Simulation summary

Formula	Symmetry	System	Theory	Remark	Result	measured
fluorite-type PtSn2	Fm-3m	Ge substituting for Pt, 1 in 8	PBEsol	doubtful	density of states within about 0.4 eV of the Fermi energy 0.466 states/eV per atom	-
tetragonal Zn4PtMg5	#123	-	PBEsol	doubtful	density of states within about 0.4 eV of the Fermi energy 0.271 states/eV per atom	-
Zn3Al2Si3N8	Pm	C substituting for N (site 7 of 8), 12.5% C	LDA	-	density of states within about 0.4 eV of the Fermi energy 0.126 states/eV per atom	-
tetragonal InAgMg14	#123	neutral interstitial nitrogen, simulation box of 32 atoms	WC	-	density of states within about 0.4 eV of the Fermi energy 0.399 states/eV per atom	-
monoclinic Ta4CN	#12	neutral nitrogen self-interstitial, simulation box of 36 atoms	r2SCAN+D3(BJ)-ATM	-	density of states within about 0.4 eV of the Fermi energy 0.345 states/eV per atom	-
hexagonal Co9Fe	#187	-	AM05	-	density of states within about 0.4 eV of the Fermi energy 1.136 states/eV per atom; spin polarization near the Fermi level -35.01 %; maximum local spin moment 2.200 Bohr magnetons	-
monoclinic TiHf6C5N2	#8	-	HSE06	-	density of states within about 0.4 eV of the Fermi energy 0.151 states/eV per atom	-
trigonal Sn3Sc10Sb3	#157	aluminum at the antimony position, site fraction 1/9	PBEsol	-	density of states within about 0.4 eV of the Fermi energy 0.822 states/eV per atom	-
In2Sb3GaTe9	Cm	-	optPBE-vdW	-	density of states within about 0.4 eV of the Fermi energy 0.232 states/eV per atom	-
majindeite (Mo3Mg2O8)	-	tantalum at the magnesium position (6-fold site), site fraction 1/4	PBEsol	doubtful: a label or description may not fit the structure that was computed	density of states within about 0.4 eV of the Fermi energy 0.168 states/eV per atom	-
orthorhombic Lu6PS4	#63	-	r2SCAN	-	density of states within about 0.4 eV of the Fermi energy 0.474 states/eV per atom	-
monoclinic V5S8	#12	-	r2SCAN	-	density of states within about 0.4 eV of the Fermi energy 0.428 states/eV per atom; spin polarization near the Fermi level 69.69 %; maximum local spin moment 1.929 Bohr magnetons	ordered moment = 1.5 μB (for V, neutron diffraction)
monoclinic SnGa2Y3Ge	#8	-	WC	-	density of states within about 0.4 eV of the Fermi energy 0.569 states/eV per atom	-
monoclinic NiRh2LaB	#10	-	SOGGA	-	density of states within about 0.4 eV of the Fermi energy 0.236 states/eV per atom	-
MnCo2Si	P4/mmm	neutral Co vacancy, 32-atom cell	PBEsol	-	density of states within about 0.4 eV of the Fermi energy 0.450 states/eV per atom; net spin magnetic moment per cell 37.03 Bohr magnetons; maximum local spin moment 2.952 Bohr magnetons	-
monoclinic Pb2Li2YCa	#12	-	PBEsol	-	density of states within about 0.4 eV of the Fermi energy 0.406 states/eV per atom	-
tetragonal Nb4N5	#87	-	HISS	-	density of states within about 0.4 eV of the Fermi energy 0.142 states/eV per atom	-
hexagonal AlCu2Hf	#194	-	PBEsol	-	density of states within about 0.4 eV of the Fermi energy 0.355 states/eV per atom	-
orthorhombic Zn2Ca5Sb	#69	-	HSE06	-	density of states within about 0.4 eV of the Fermi energy 0.719 states/eV per atom	-
ScZrSi	P4/nmm	neutral Sc-on-Zr antisite, 24-atom cell	r2SCAN	-	density of states within about 0.4 eV of the Fermi energy 0.684 states/eV per atom	-
CoPt3	Pm-3m	Cd substituting for Pt, 1 in 24	r2SCAN	-	density of states within about 0.4 eV of the Fermi energy 0.755 states/eV per atom; spin polarization near the Fermi level -22.46 %; net spin magnetic moment per cell 22.57 Bohr magnetons; maximum local spin moment 2.213 Bohr magnetons	-
orthorhombic Sn5Ge9	#44	indium at the tin position (site 3 of 5), site fraction 1/10	rVV10	-	density of states within about 0.4 eV of the Fermi energy 0.164 states/eV per atom	-
tetragonal Ga4Zn3PtLa2	#115	neutral zinc self-interstitial, simulation box of 30 atoms	HSE06	-	density of states within about 0.4 eV of the Fermi energy 0.289 states/eV per atom	-
Li2Sc2TiRu3O12	P1	-	r2SCAN	-	density of states within about 0.4 eV of the Fermi energy 0.256 states/eV per atom; spin polarization near the Fermi level -91.12 %; maximum local spin moment 1.489 Bohr magnetons	-